Calculated properties

crystal	symmetry	case	theory	remark	static k value	expt.
ZnCdMg2O4	No. 8	+1% biaxial strain in the (001) plane	r2SCAN+D3(BJ)-ATM	-	8	-
zinc-blende SrO	F-43m	-	DFT (r2SCAN)	-	7	SrO (cubic, Fm-3m): static permittivity = 13.3
Ca5SrO6	No. 12	-0.5% biaxial strain in the (001) plane	DFT (r2SCAN)	-	15	-
Y2InSbO7	Ama2	on the lattice of Y2InBiO7	DFT (r2SCAN)	-	20	-
Zn2Mg2SeTe3	No. 115	+2.25% shear strain between [100] and [001]	DFT (PBEsol)	-	10	-
Sr2OTe	No. 129	-	DFT (r2SCAN)	-	13	-
Al2CuLiSe4	No. 121	-	DFT (PBEsol)	-	9	-
Zn2SiO4	I-42m	-	DFT (PBEsol)	-	7	Zn2SiO4 (willemite, R-3): static permittivity = 6.6 (ceramic, at microwave frequency)
Mg3BeSe2Te2	No. 25	-	DFT (r2SCAN)	-	8	-
HfGeO4	I41/a	+2.4% biaxial strain in the (001) plane, other dimensions held	DFT (r2SCAN)	-	17	-
Na3HF2	No. 71	+0.8% uniaxial strain along [001]	DFT (r2SCAN)	-	6	-
SnInCuS4	No. 82	-	DFT (PBEsol)	doubtful	12	-
HfLi2O3	No. 12	-	r2SCAN+D3(BJ)-ATM	-	22	-
Be4S3O	No. 215	-	DFT (r2SCAN)	-	8	-
GaB2N2P	I-4m2	-	DFT (PBEsol)	doubtful	12	-
MgZnTiSnO6	R3	-	DFT (r2SCAN)	-	17	-
chalcopyrite AlAgSe2	-	-	DFT (PBEsol)	doubtful	10	-
double perovskite ScBa2SbO6	-	+2.25% biaxial strain in the (001) plane, other dimensions held	DFT (PBEsol)	-	30	unstrained ScBa2SbO6 (tetragonal): static permittivity = 24.3 (at 1 MHz)
Zn2Be3SeTe4	No. 160	-1.5% uniaxial strain along [11-20]	DFT (PBEsol)	doubtful	10	-
GaAg3P2O8	No. 12	-	DFT (r2SCAN)	-	15	-
NaHS	P21/m	-	DFT (r2SCAN)	-	7	-
Pb2O3	No. 14	+2% uniaxial strain along [100]	DFT (PBEsol)	doubtful	31	unstrained Pb2O3 (P21/c): static permittivity = 15 (powder, 300 K, dielectric measurement)
GaS	Pnnm	+2% uniaxial strain along [100]	r2SCAN+D4	-	10	unstrained GaS (P63/mmc): static permittivity = 8.63 (average over crystal directions)
Li3NaRb2Cs2S4	No. 42	-	DFT (PBEsol)	-	10	-
Cu2ZnI4	I-42m	+2% uniaxial strain along [100], other dimensions held	DFT (PBEsol)	-	7	-
K6OPo2	No. 164	-	DFT (r2SCAN)	-	9	-
Ga2S2Te	No. 9	-	DFT (r2SCAN)	-	10	-
AuSr2O2I	No. 166	-	r2SCAN+D3(BJ)	-	8	-
ThMgLi2Te4	No. 10	-	DFT (PBEsol)	doubtful	22	-
β-Y2Si2O7	No. 12	-0.75% biaxial strain in the (100) plane	DFT (PBEsol)	-	9	-
ZnMgSiO4	No. 74	-	DFT (PBEsol)	-	11	-
Zn4SeS3Cl4	P1	-	DFT (r2SCAN)	-	7	-